PBEsol gives kesterite-type Cu2ZnGeS4 (-3% uniaxial strain along [110]) a calculated band-gap energy of 0.6 eV. Experiment gives unstrained Cu2ZnGeS4 (I-4) a band gap of 2.25 eV (single crystal, spectroscopic ellipsometry at room temperature). PBEsol gives PbMgAsO4F (C2/c) (on the lattice of CaMgAsO4F) an orientationally averaged effective hole mass (harmonic average) of 1.506 m_0. PBEsol gives alpha-NbO2 (I41/a) a calculated minimum direct band gap of 0.532 eV. HSE06 gives Cs2TiClBr5 (I4mm) (on the lattice of Cs2HfClBr5) a calculated band-gap energy of 2.9 eV. r2SCAN gives Co2PtPdSi2 (P-4m2) a crystallographic density Dx of 9.685 g/cm^3, a mean nearest-neighbour distance of 2.365 Å, a lattice constant a of 3.864 Å, a lattice parameter c of 5.460 Å and an average distance from the Pd site to its 4 nearest neighbors of 2.369 Å. r²SCAN+rVV10 predicts that C34H42N6NiS4 (P-1) (at 2 GPa) (remark: doubtful: the cell isn't fully relaxed) has an atomic volume of 9 Å³ per atom. In the lab, C34H42N6NiS4 (P-1) at ambient pressure shows a volume of 10.96 Å³/atom (296 K, diffraction). LDA predicts that Mg2NiCd (Fm-3m) has a bulk modulus B0 of 86 GPa. r2SCAN predicts that AgIn5 (Cmmm) (+0.8% biaxial strain in the (100) plane) has a DOS within ~0.2 eV of EF of 0.411 states/eV per atom, a strain energy Es of 0.707 meV per atom and a ⟨σ∥⟩ (tension positive) of 0.534 GPa. LDA predicts that HfTi2N3 (P21/m) has an enthalpy of formation of -2.4 eV atom⁻¹. LDA predicts that B2 VRu (Pm-3m) has a DOS within ~0.2 eV of EF of 1.672 states/eV per atom and an average vF of 3.015 10⁵ m/s. r2SCAN gives Cd3Zn3SSe5 (P3m1) an orientationally averaged effective hole mass (harmonic average) of 0.381 m_0. SevenNet-l3i5 (machine-learned potential) gives MnCo3Al2 (P-3m1) an enthalpy of formation of -0.5 eV atom⁻¹.